Computed values

compound, symmetry, system, theory, result, measured
CuVCl4 (copper vanadium chloride), I-4, -, GGA-PBE, maximum local magnetic moment 1.62 μB; Js 0.13 T; ferromagnetic stabilization energy relative to the lowest competing magnetic order 2 meV per magnetic atom, -
Mg3Ag8In5, Pm-3m, no spin, r²SCAN, V/N 19.1 Å^3/atom, -
BiCrO3, C2/c, -, r²SCAN, V/N 11.8 Å^3/atom, "volume = 11.78 Å³/atom (7 K, diffraction)"
Li2TeO4, Cmmm, -, r²SCAN+rVV10, calculated smallest valence-to-conduction band separation at the same k-point 3.14 eV, -